DFT results

HSE run on KSbP2S6 (P21) finished: calculated smallest valence-to-conduction band separation at the same k-point = 3.17 eV, calculated E_g (with SOC) = 3.09 eV, calculated lowest direct energy gap with spin–orbit effects = 3.13 eV; vs lab value: optical gap = 2.9 eV (give or take 0.1, at room temperature, by diffuse reflectance, on a powder)
r2SCAN+U run on LiCuMnO4 (Imma) finished: calculated smallest valence-to-conduction band separation at the same k-point = 1.16 eV
r2SCAN+rVV10 run on CsAgS (Cmcm) finished: calculated smallest valence-to-conduction band separation at the same k-point = 2.62 eV
HSE run on C18H26CuN4O8S2 (P-1) finished: calculated smallest valence-to-conduction band separation at the same k-point = 3.32 eV
HSE run on AgKRb2F6 (I4/m) finished: calculated smallest valence-to-conduction band separation at the same k-point = 3.08 eV
r2SCAN+U run on V2O3 (vanadium sesquioxide) (P-1) finished: calculated smallest valence-to-conduction band separation at the same k-point = 1.22 eV; vs lab value: V2O3 (monoclinic, C2/c): optical gap = 0.66 eV (low-temperature insulating phase)
HSE run on RuFr4O5 (I4) finished: calculated smallest valence-to-conduction band separation at the same k-point = 1.76 eV, calculated E_g (with SOC) = 1.69 eV, calculated lowest direct energy gap with spin–orbit effects = 1.75 eV
HSE run on PdGe12Si16P3 (P1) finished: calculated smallest valence-to-conduction band separation at the same k-point = 0.35 eV
HSE run on Ta2CoMg2O8 (C2/c) finished: calculated smallest valence-to-conduction band separation at the same k-point = 4.50 eV, calculated E_g (with SOC) = 4.33 eV
HSE run on NaPmCr2O8 (I-4m2) (remark: 4f levels left out) finished: calculated smallest valence-to-conduction band separation at the same k-point = 3.58 eV
r²SCAN run on PdLi2P4O12 (P-1) finished: calculated smallest valence-to-conduction band separation at the same k-point = 2.33 eV
r2SCAN+rVV10 run on C16H24Cl4N2Pd (C2) finished: calculated smallest valence-to-conduction band separation at the same k-point = 2.08 eV
HSE run on Ga2ScBr5 (C2/c) finished: calculated smallest valence-to-conduction band separation at the same k-point = 2.97 eV, calculated E_g (with SOC) = 2.89 eV
HSE run on RbClO4 (Pnma) finished: calculated smallest valence-to-conduction band separation at the same k-point = 7.88 eV, calculated E_g (with SOC) = 7.86 eV
HSE run on C7H6ClN3 (P21/c) finished: calculated smallest valence-to-conduction band separation at the same k-point = 3.83 eV, calculated E_g (with SOC) = 3.83 eV
HSE run on HgBiK2O4 (C2) finished: calculated smallest valence-to-conduction band separation at the same k-point = 1.92 eV